Calculations on InGaP2 in P3m1 with SevenNet-l3i5 (machine-learned potential) yield a second-order elastic constant C44 of 30.51 GPa, a Poisson's ratio (Voigt–Reuss–Hill average) of 0.257, a theoretical Vickers hardness (Hv, empirical model) of 5.223 GPa, a polycrystalline longitudinal sound velocity of 4.945 km s⁻¹, an isotropic aggregate VS of 2.828 km s⁻¹ and a Debye temperature from elastic constants of 325.9 K.
With MACE-MPA-0 (machine-learned potential), we obtain for TiO2 in P42/mnm (on the lattice of SnO2) a second-order elastic constant C44 of 66.52 GPa, a Poisson's ratio (Voigt–Reuss–Hill average) of 0.200, a polycrystalline longitudinal sound velocity of 6.954 km s⁻¹, an isotropic aggregate VS of 4.259 km s⁻¹ and a Debye temperature from elastic constants of 602.6 K. When unstrained TiO2 (P42/mnm) is measured, the C44 is 124 GPa, the Poisson's ratio is 0.28 (296 K, purity 99.6%, sample density 4.01 g/cm3) and the longitudinal speed of sound is 9.26 km/s (Voigt-Reuss-Hill average of measured elastic constants). When unstrained TiO2 (rutile, P42/mnm) is measured, the transverse speed of sound is 5.4 km/s (single crystal) and the Debye temperature is 758 K (single crystal, calorimetric, low-temperature limit, helium range).
Calculations on tetragonal Eu2O6TiZr in P4/mmm with MACE-MPA-0 (machine-learned potential) yield a second-order elastic constant C44 of 79.04 GPa.
With SevenNet-0 (machine-learned potential), we obtain for hexagonal C3Mo2SiTi2 in P6_3/mmc a second-order elastic constant C44 of 81.08 GPa, a Poisson's ratio (Voigt–Reuss–Hill average) of 0.387, a polycrystalline longitudinal sound velocity of 6.871 km s⁻¹, an isotropic aggregate VS of 2.949 km s⁻¹ and a Debye temperature from elastic constants of 436.3 K.
With PET-OMat-S (machine-learned potential), we obtain for tetragonal Ge2PbSi in P-4m2 a second-order elastic constant C44 of 33.23 GPa, a Poisson's ratio (Voigt–Reuss–Hill average) of 0.282, a polycrystalline longitudinal sound velocity of 3.741 km s⁻¹, an isotropic aggregate VS of 2.062 km s⁻¹ and a Debye temperature from elastic constants of 227.6 K.
With rev-vdW-DF2, we obtain for fluorite-type H2La a second-order elastic constant C44 of 49.18 GPa, a Poisson's ratio (Voigt–Reuss–Hill average) of 0.291, a polycrystalline longitudinal sound velocity of 4.704 km s⁻¹, an isotropic aggregate VS of 2.556 km s⁻¹ and a Debye temperature from elastic constants of 344.5 K. In experiments on H2La (Fm-3m), the Debye temperature is 243 K.
With DFT (r2SCAN), we obtain for tetragonal SeSiZr in P4/nmm (remark: doubtful) a second-order elastic constant C44 of 84.25 GPa, a Poisson's ratio (Voigt–Reuss–Hill average) of 0.220, a polycrystalline longitudinal sound velocity of 5.863 km s⁻¹, an isotropic aggregate VS of 3.513 km s⁻¹ and a Debye temperature from elastic constants of 436.6 K.
Calculations on VCoNiSi6 in I4mm with MACE-MPA-0 (machine-learned potential) yield a second-order elastic constant C44 of 74.96 GPa, a Poisson's ratio (Voigt–Reuss–Hill average) of 0.326, a polycrystalline longitudinal sound velocity of 6.965 km s⁻¹, an isotropic aggregate VS of 3.539 km s⁻¹ and a Debye temperature from elastic constants of 491.5 K.